First-principles data

Q: What does HSE06@PBE give for NaPF6 (No. 225) (+1.5% biaxial strain in the (001) plane)?
A: The computed band-gap energy is 9.72 eV.

Task: estimate the HSE06@PBE result for ZB GaAs (at 4 GPa).
Answer: computed band-gap energy 1.71 eV
As measured, GaAs (zincblende, F-43m) at ambient pressure has a band gap of 1.42 eV (300 K, spectroscopic ellipsometry).

Q: What does DFT-PBE give for half-Heusler PtHfGe (+2.4% uniaxial strain along [001], other dimensions held)?
A: The computed band-gap energy is 1.07 eV.

Task: estimate the DFT-PBE result for TiVC (R3m).
Answer: computed band-gap energy 0.00 eV

Task: estimate the DFT-r2SCAN result for AlTi2C MAX phase (at 15 GPa).
Answer: computed band-gap energy 0.00 eV
Experiment gives AlTi2C (MAX phase, P63/mmc) at ambient pressure a band gap of 0 eV (a metal, no gap).

Q: What does PBE0 give for BN (No. 216) (+0.5% biaxial strain in the (001) plane)?
A: The computed band-gap energy is 6.49 eV.
Experiment gives unstrained BN (zincblende, F-43m) a band gap of 6.4 eV (300 K, indirect).

Task: estimate the DFT-r2SCAN result for wurtzite ZnO (No. 186) (at 2 GPa).
Answer: computed band-gap energy 1.25 eV
In the lab, ZnO (hexagonal, P63mc) at ambient pressure shows a band gap of 3.3 eV.

Q: What does DFT (LDA) give for half-Heusler NiYSb?
A: The computed band-gap energy is 0.31 eV.

Q: What does HSE06@PBE give for zinc-blende AlP (F-43m) (+3% biaxial strain in the (001) plane, other dimensions held)?
A: The computed band-gap energy is 2.21 eV.
Experiment gives unstrained AlP (F-43m) a band gap of 2.45 eV (300 K, indirect).

Q: What does DFT-HSE06 give for antifluorite Na2Te (at 6 GPa)?
A: The computed band-gap energy is 3.51 eV.

Task: estimate the HSE03 result for Mg2Si (Fm-3m).
Answer: computed band-gap energy 0.45 eV
When Mg2Si (Fm-3m) is measured, the band gap is 0.78 eV (antifluorite).

Q: What does DFT-PBEsol give for zinc blende BeS (+3% uniaxial strain along [111], other dimensions held)?
A: The computed band-gap energy is 2.89 eV.
Experimentally, unstrained BeS (F-43m) has a band gap of 5.5 eV.

Task: estimate the GW (G0W0 from PBE) result for zinc blende InP (No. 216) (-1.2% uniaxial strain along [111]).
Answer: computed band-gap energy 1.14 eV
In the lab, unstrained InP (cubic (-43m), F-43m) shows a band gap of 1.35 eV.

Task: estimate the DFT-PBE result for C54-TiSi2 (at 2 GPa).
Answer: computed band-gap energy 0.00 eV
When TiSi2 (Fddd) at ambient pressure is measured, the band gap is 0 eV (a metal, no gap).

Task: estimate the HSEsol result for cubic AlSb (+1.8% shear strain between [001] and [110]).
Answer: computed band-gap energy 1.66 eV
As measured, unstrained AlSb (zincblende, F-43m) has a band gap of 1.6 eV (0 K).

Task: estimate the DFT-HSE06 result for delta-TiH2.
Answer: computed band-gap energy 0.00 eV
When it is measured, the band gap is 0 eV (metallic, no gap).